Simulation summary

LiPuZrSe4 in Imma | r2SCAN+rVV10 | average volume per atom 26.8 Å³/atom
rhombohedral Y$_{7}$MnCl$_{12}$ in R-3 | r2SCAN+rVV10 | average volume per atom 27.5 Å³/atom
W6Fe6C in Fd-3m | r2SCAN meta-GGA | average volume per atom 12.9 Å³/atom; vs experiment: volume 12.56 Å³/atom (diffraction)
La6AuSn2 in P-62m | r2SCAN meta-GGA | average volume per atom 33.1 Å³/atom
monoclinic BaNi$_{3}$Ge$_{2}$ in C2/m | r2SCAN meta-GGA | average volume per atom 18.2 Å³/atom
SrCa6Mg5 in Cmmm | r2SCAN meta-GGA | average volume per atom 33.9 Å³/atom
tetragonal YScRuSi$_{2}$ in I-4m2 | r2SCAN meta-GGA | average volume per atom 18.1 Å³/atom
trigonal RbZnInCl$_{6}$ in P-31c | r2SCAN+rVV10 | average volume per atom 28.9 Å³/atom
monoclinic ScPd$_{4}$Cu in C2/m | r2SCAN meta-GGA | average volume per atom 15.1 Å³/atom
cubic Pd$_{2}$AuSn in Fm-3m | r2SCAN meta-GGA | average volume per atom 16.8 Å³/atom
orthorhombic Rh$_{3}$BiTe in Pmc2$_{1}$ | r2SCAN meta-GGA | average volume per atom 20.1 Å³/atom
Tm3Mn3Ga2Si in P-62m | r2SCAN meta-GGA | average volume per atom 19.2 Å³/atom; vs experiment: volume 19.05 Å³/atom (diffraction)